First-principles data

compound & symmetry & system & theory & remark & result & experiment \\
\hline
HfTa2 & Fd-3m & - & WC+SOC & - & average DOS within approximately ±0.2 eV of the Fermi level 1.944 states/eV per atom & - \\
Fe2IrPd2Ni3 & Pmm2 & - & PBE & - & cell volume per atom 12.9 Å3/atom & - \\
GeBiGaSe4 & I-4m2 & on the lattice of GeBiSbSe4 & optB88-vdW & doubtful & average DOS within approximately ±0.2 eV of the Fermi level 0.271 states/eV per atom & - \\
Sc2LuN3 & Immm, #71 & +0.8% uniaxial strain along [001] & PBE & - & lowest zone-centre optic mode frequency (negative when imaginary) 158.5 cm^-1 & - \\
ordered ReSe1.5Te0.5 & P-3m1, #164 & - & PBE+D3(BJ) & - & E_f -0.01 eV/atom & - \\
Pb2SnTiO6 & P4/mmm & - & PBE & doubtful & average electron effective mass 0.76 m_0 & - \\
LaBiIn2O6 & P-3m1 & -0.8% biaxial strain in the (0001) plane & PET-OMat-S (machine-learned potential) & - & energy difference ΔE with respect to the unstrained lattice 1.108 meV atom⁻¹; avg. in-plane stress (+ = tension) -1.408 GPa & - \\
w-InN & - & - & PBE & - & cell volume per atom 16.0 Å3/atom & volume = 15.39 Å³/atom (diffraction) \\
Nb5N6 & P6_3/mcm, #193 & +3% biaxial strain in the (11-20) plane, other dimensions held & LDA & doubtful & average DOS within approximately ±0.4 eV of the Fermi level 0.304 states/eV per atom & - \\
Mg5Co9As7 & P-6 & on the lattice of Mg5Co9P7 & PBEsol & - & average DOS within approximately ±0.4 eV of the Fermi level 0.625 states/eV per atom & - \\
carobbiite (KF) & - & at 7.5 GPa & r2SCAN & - & lattice parameter a 5.066 Å; density 2.968 g/cm³; mean distance to the closest neighbouring atom 2.533 Å; shortest F–neighbor distance in the first coordination shell 2.533 Å; first-shell F bond distance (max.) 2.533 Å; volume change -13.49 % & KF (Fm-3m) at ambient pressure: density = 2.505 g/cm³; KF (sodium chloride structure, Fm-3m) at ambient pressure: a = 5.33 Å (298 K) \\
fluorite-type CoSi2 & - & -2% biaxial strain in the (001) plane & GFN1-xTB (tight binding) & - & energy difference ΔE with respect to the unstrained lattice 5.326 meV atom⁻¹; avg. in-plane stress (+ = tension) -2.907 GPa & - \\
RhIrAl2 & Fm-3m & - & PBEsol & - & average DOS within approximately ±0.2 eV of the Fermi level 0.305 states/eV per atom; average electron speed at the Fermi level 4.572 10⁵ m/s & - \\
Ag & Im-3m & - & LAK & doubtful & average DOS within approximately ±0.2 eV of the Fermi level 0.271 states/eV per atom & - \\
SnWO5 & Pm & at 12 GPa & PBE & - & cell volume per atom 12.6 Å3/atom & - \\
MgS2 & R-3m & started as C2/m & revPBE+D4 & - & structural energy difference relative to the R-3m form 0.00 meV atom⁻¹ & - \\
Cu2O & Pn-3m, #224 & - & PBE0 & - & calculated lowest direct band-gap energy E_dir 2.809 eV & band gap = 2.17 eV (0 K, direct) \\
HfZrCl8 & P2 & +0.75% shear strain between [100] and [010] & HSE06@PBE & - & calculated lowest direct band-gap energy E_dir 5.233 eV & - \\
h-BN & P6_3/mmc, #194 & +1.6% uniaxial strain along [1-100] & rev-vdW-DF2 & - & energy difference ΔE with respect to the unstrained lattice 5.731 meV atom⁻¹; uniaxial stress σ (positive in tension) 13.04 GPa & - \\
As2Te3 & - & 2D form & HSE06@PBE & - & EA 3.40 eV & - \\
PtCoFe2 & Pmmm, #47 & - & LDA & - & average DOS within approximately ±0.2 eV of the Fermi level 1.377 states/eV per atom; average electron speed at the Fermi level 2.517 10⁵ m/s; spin polarization around the Fermi energy -13.29 %; max. atomic spin moment m_s 2.433 μB & - \\
ordered Hf0.5Zr0.5O2 & Pc, #7 & -0.8% biaxial strain in the (001) plane & SCAN & - & average electron effective mass 1.83 m_0 & - \\
SnO2 & P6_222, #180 & - & r2SCAN & doubtful & hole effective mass (harmonic mean over directions) 6.462 m_0 & - \\
ordered InP0.5As0.5 & Ima2, #46 & - & GFN1-xTB (tight binding) & - & polycrystalline longitudinal sound velocity 4.082 km/s; aggregate shear-wave velocity V_S 1.925 km/s; Debye temperature Θ_D from the average sound velocity 214.3 K & - \\